Li3Tl3HgBr8 (space group R-3m); r2SCAN+rVV10 shifted to the HSE06 gap; n(E ⊥ c) at 589 nm 2.13; refractive index along the c axis at 589 nm 2.22
Ta$_2$BSb (space group P6$_3$/mmc, #194); r²SCAN; average atomic basin volume of tantalum from Bader analysis 14.0 Å3; average atomic basin volume of boron from Bader analysis 12.8 Å3; average atomic basin volume of antimony from Bader analysis 24.4 Å3
C$_{18}$H$_{26}$N$_2$O$_{14}$S$_2$ (space group P$\bar{1}$, #2); r2SCAN+rVV10; ΔE$_f$ -0.57 eV atom⁻¹
NaFe(PO$_4$)F (space group Pbcn, #60); r2SCAN+U; 2p orbital population per F atom (occupied states) 5.7; VBM-referenced center of mass of the occupied F 2p partial DOS -3.37 eV
Y5Ga2Sn (space group I4/mcm); r²SCAN; mean Bader charge on yttrium atoms 1.39 e; mean Bader charge on gallium atoms -2.13 e; mean Bader charge on tin atoms -2.47 e
BeMoF$_5$ (space group C2/c, #15); r2SCAN+U shifted to the HSE06 gap; direct absorption edge (α = 1 μm⁻¹) 4.88 eV; calculated absorption onset relative to the band gap 0.52 eV; direct absorption edge (α = 10 μm⁻¹) 4.93 eV; α at 589 nm (direct transitions only) 0.00 per μm; theoretical maximum power conversion efficiency of a 0.5 μm thick solar cell from direct absorption 0.0 %
La4PNS2 (space group P2/m); r²SCAN; 2p orbital population per N atom (occupied states) 4.0; N 2p-band center vs. E$_F$ (occupied states) -2.56 eV; 3p orbital population per S atom (occupied states) 4.6; S 3p-band center vs. E$_F$ (occupied states) -4.22 eV
KNiFe(PO4)2 (space group P21/c); r2SCAN+U; average atomic basin volume of potassium from Bader analysis 20.2 Å3; average atomic basin volume of nickel from Bader analysis 8.9 Å3; average atomic basin volume of iron from Bader analysis 8.6 Å3; average atomic basin volume of phosphorus from Bader analysis 2.8 Å3; average atomic basin volume of oxygen from Bader analysis 15.2 Å3
K2ScCrSe4 (space group P2/m, no. 10); r2SCAN+rVV10; m$_e$* (DOS) 1.7 m_e; effective density of states at the conduction band edge at 300 K 5.6e+19 cm⁻³; energy difference from the first conduction band to the next with the same spin 0.26 eV; m$_h$ 0.71 m_e; density-of-states mass m$_d$* for holes 1.1 m_e; VB effective density of states at 300 K 3e+19 cm⁻³
Ti3Pd2In3 (space group Immm); r²SCAN; 3d orbital population per Ti atom (occupied states) 2.8; Ti 3d-band center vs. E$_F$ (occupied states) -1.65 eV; 4d orbital population per Pd atom (occupied states) 9.3; Pd 4d-band center vs. E$_F$ (occupied states) -3.45 eV; 5s orbital population per In atom (occupied states) 1.1; In 5s-band center vs. E$_F$ (occupied states) -6.34 eV
NaGa2PaCl8 (space group P2/m); r2SCAN with spin–orbit coupling; valence-band spin splitting 0.00 meV; coefficient α of the SOC-induced valence-band spin splitting 0.00 eV Å; CB spin splitting 0.00 meV; conduction band spin splitting parameter α$_c$ 0.00 eV Å
tetragonal dimolybdenum boride; r²SCAN; atomic volume 12.1 A^3/atom [experiment: volume = 12.15 Å³/atom (diffraction)]
Er(ClO4)3·H2O (space group P-1); r²SCAN (remark: 4f levels left out); calculated dE_g^dir/d ln V -1.68 eV; K 20.4 GPa
Sr$_2$PdPt$_3$Ga$_4$ (space group P$\bar{4}$m2, #115); r²SCAN; absorptive part of the interband relative permittivity at 0.5 eV 105; absorptive part of the interband relative permittivity at 0.75 eV 58; absorptive part of the interband relative permittivity at 1 eV 39; absorptive part of the interband relative permittivity at 1.25 eV 27; absorptive part of the interband relative permittivity at 1.5 eV 18; absorptive part of the interband relative permittivity at 2 eV 14
Nb$_{11}$Ru (space group Immm, #71); r²SCAN; Nb-4d N(E$_F$) per eV per Nb atom 0.95; Ru-4d N(E$_F$) per eV per Ru atom 0.40
SrLaPt$_2$ (space group P2$_1$/m, #11); r²SCAN; density of states at the Fermi energy 0.48 per eV per atom
LaFeSi$_2$ (space group Pnma, #62); r²SCAN; calculated electronic band gap 0.00 eV
Cs$_2$TlIrCl$_6$ (space group Fm$\bar{3}$m, #225); r2SCAN+rVV10; calculated direct gap E$_g$,dir with spin-orbit coupling included 1.81 eV
CuPd$_3$F$_9$ (space group Cc, #9); r2SCAN+U; largest local spin moment inside an integration sphere 0.76 Bohr magnetons; energy change from the most favourable altermagnetic order to the most favourable competing order -2.1 meV per magnetic atom
LaGa$_2$Al$_2$ (space group P4/nmm, #129); r²SCAN; absorptive part of the interband relative permittivity at 0.5 eV 82; absorptive part of the interband relative permittivity at 0.75 eV 67; absorptive part of the interband relative permittivity at 1 eV 48; absorptive part of the interband relative permittivity at 1.25 eV 36; absorptive part of the interband relative permittivity at 1.5 eV 31; absorptive part of the interband relative permittivity at 2 eV 26
Ca$_2$GdOsO$_6$ (space group C2/m, #12); r²SCAN; Gd spin moment magnitude (with SOC) 6.79 Bohr magnetons; Os spin moment magnitude (with SOC) 1.33 Bohr magnetons
V5NiRh6 (space group Immm); r²SCAN (remark: metallic, and in good metals electrons carry most of the heat); K/G 2.23; v$_l$ 6.28 km s⁻¹; transverse acoustic velocity 3.33 km s⁻¹; average speed of sound 3.72 km s⁻¹; Debye temperature θ$_D$ 468 K; κ$_{min}$ 1.3 W m-1 K-1
BaPt$_2$Zn$_9$ (space group I4$_1$/amd, #141); r²SCAN; average atomic basin volume of barium from Bader analysis 24.5 Å3; average atomic basin volume of platinum from Bader analysis 22.3 Å3; average atomic basin volume of zinc from Bader analysis 14.7 Å3
BaLaMnTe4 (space group P21/m); r2SCAN+rVV10; V$_{zz}$ at the Ba nucleus 3.69 ×10²¹ V/m²; EFG asymmetry parameter η at the Ba site 0.60; magnitude of e²qQ/h at the Ba site 21.1 MHz; highest nuclear quadrupole resonance frequency of barium 11.1 MHz; V$_{zz}$ at the La nucleus 4.09 ×10²¹ V/m²; EFG asymmetry parameter η at the La site 0.42
monoclinic lithium metaborate; r²SCAN; V$_{zz}$ at the Li nucleus -0.086 ×10²¹ V/m²; EFG asymmetry parameter η at the Li site 0.97; magnitude of e²qQ/h at the Li site 0.083 MHz; highest nuclear quadrupole resonance frequency of lithium 0.047 MHz; V$_{zz}$ at the B nucleus 2.57 ×10²¹ V/m²; EFG asymmetry parameter η at the B site 0.55
Mg2AuAl (space group P63/mmc); r²SCAN; average interband ε₂ between 800 and 2500 nm 8.0
KEuZnTe$_3$ (space group Cmcm, #63); r2SCAN+rVV10; ΔE$_f$ -1.15 eV atom⁻¹
Pa$_2$ZnSi$_3$ (space group P$\bar{6}$m2, #187); r²SCAN; density of states at the Fermi energy 1.00 per eV per atom
Mg$_6$CoSn$_2$ (space group P$\bar{6}$2m, #189); r²SCAN; Co-3d N(E$_F$) per eV per Co atom 0.72; Sn-5s N(E$_F$) per eV per Sn atom 0.028; Sn-5p N(E$_F$) per eV per Sn atom 0.77
Cu$_2$NiGe (space group I4/mmm, #139); r²SCAN; magnitude of e²qQ/h at the Ni site 27.1 MHz; highest nuclear quadrupole resonance frequency of nickel 13.6 MHz; V$_{zz}$ at the Ge nucleus 5.31 ×10²¹ V/m²; EFG asymmetry parameter η at the Ge site 0.00; magnitude of e²qQ/h at the Ge site 25.1 MHz; highest nuclear quadrupole resonance frequency of germanium 4.19 MHz
Sc$_2$HfP$_3$ (space group C2/m, #12); r²SCAN; absorptive part of the interband relative permittivity at 3 eV 12; absorptive part of the interband relative permittivity at 5 eV 9.4
Li$_8$Sb$_2$S (space group Immm, #71); r²SCAN; ΔE$_f$ -0.90 eV atom⁻¹